First-principles data

Crystal & Symmetry & Theory & Result & measured \\
\hline
WMoIrNi & No. 47 & r2SCAN & density 15.79 g/cm³; mean distance to the nearest neighbour 2.670 Å; lattice constant a 3.762 Å; lattice constant b 3.791 Å; lattice constant c 3.914 Å; mean distance from the Ni site to its 12 nearest neighbours 2.703 Å & - \\
ScGeS & No. 129 & r2SCAN & density 4.558 g/cm³; mean distance to the nearest neighbour 2.609 Å; lattice constant a 3.609 Å; lattice constant c 8.373 Å; mean distance from the Sc site to its 9 nearest neighbours 2.843 Å & - \\
Rb$_2$CsKAg$_4$Se$_4$ & No. 12 & HSE06 & density 4.932 g/cm³; mean distance to the nearest neighbour 2.961 Å; lattice constant a 21.70 Å; lattice constant b 4.570 Å; lattice constant c 7.939 Å; β of the conventional cell 111.2 ° & - \\
HfSe$_2$Br$_2$ & No. 12 & r2SCAN+D3(BJ) & density 6.060 g/cm³; mean distance to the nearest neighbour 2.547 Å; lattice constant a 6.722 Å; lattice constant b 12.39 Å; lattice constant c 7.021 Å; β of the conventional cell 111.5 ° & - \\
Ag2ZnGeS3Te & Cm & r2SCAN & density 5.131 g/cm³; mean distance to the nearest neighbour 2.376 Å; lattice constant a 7.946 Å; lattice constant b 7.633 Å; lattice constant c 7.310 Å; β of the conventional cell 122.5 ° & - \\
LaPt$_3$Cu$_2$ & No. 191 & r2SCAN & density 13.60 g/cm³; mean distance to the nearest neighbour 2.664 Å; lattice constant a 5.428 Å; lattice constant c 4.075 Å; mean distance from the Pt site to its 8 nearest neighbours 2.642 Å & - \\
SnPbSeTe & No. 26 & rVV10 & density 6.842 g/cm³; mean distance to the nearest neighbour 2.902 Å; lattice constant a 4.522 Å; lattice constant b 4.568 Å; lattice constant c 12.51 Å; mean distance from the Pb site to its 3 nearest neighbours 3.065 Å & - \\
CdMgSe$_2$ & No. 123 & r2SCAN & density 5.582 g/cm³; mean distance to the nearest neighbour 2.797 Å; lattice constant a 3.956 Å; lattice constant c 5.601 Å; mean distance from the Se site to its 6 nearest neighbours 2.798 Å & - \\
TlInBi$_2$O$_8$ & No. 12 & r2SCAN & density 7.539 g/cm³; mean distance to the nearest neighbour 2.024 Å; lattice constant a 9.108 Å; lattice constant b 6.002 Å; lattice constant c 6.974 Å; β of the conventional cell 91.45 ° & - \\
MgYCu$_2$Si$_2$ & No. 164 & r2SCAN & density 4.996 g/cm³; mean distance to the nearest neighbour 2.534 Å; lattice constant a 4.097 Å; lattice constant c 6.780 Å; mean distance from the Cu site to its 3 nearest neighbours 2.380 Å & - \\
NaCl-type ScP & - & r2SCAN & density 3.353 g/cm³; mean distance to the nearest neighbour 2.659 Å; lattice constant a 5.318 Å; mean distance from the Sc site to its 6 nearest neighbours 2.659 Å & density 3.365 g/cm³ (NaCl type, powder, x-ray density), a = 5.312 Å (X-ray diffraction) \\
HfZrW2V4Ge4 & I4mm & r2SCAN & density 10.16 g/cm³; mean distance to the nearest neighbour 2.588 Å; lattice constant a 5.094 Å; lattice constant c 14.25 Å; mean distance from the W site to its 5 nearest neighbours 2.672 Å & - \\
HfTiNS & No. 160 & r2SCAN & density 8.526 g/cm³; mean distance to the nearest neighbour 2.268 Å; lattice constant a 3.241 Å; lattice constant c 17.50 Å; mean distance from the N site to its 6 nearest neighbours 2.202 Å & - \\
Ti3Cu4Ga2 & P-62m & r2SCAN & density 7.027 g/cm³; mean distance to the nearest neighbour 2.458 Å; lattice constant a 6.264 Å; lattice constant c 3.736 Å; mean distance from the Ga site to its 9 nearest neighbours 2.584 Å & - \\
Y$_2$Mn$_2$CoNiGe$_4$ & No. 21 & r2SCAN & density 6.870 g/cm³; mean distance to the nearest neighbour 2.559 Å; lattice constant a 5.657 Å; lattice constant b 10.52 Å; lattice constant c 5.652 Å; mean distance from the Ni site to its 4 nearest neighbours 2.437 Å & - \\
B$_4$N$_2$PAs & No. 156 & r2SCAN & density 3.986 g/cm³; mean distance to the nearest neighbour 1.719 Å; lattice constant a 2.954 Å; lattice constant c 9.767 Å; mean distance from the B site to its first shell of neighbours 1.788 Å & - \\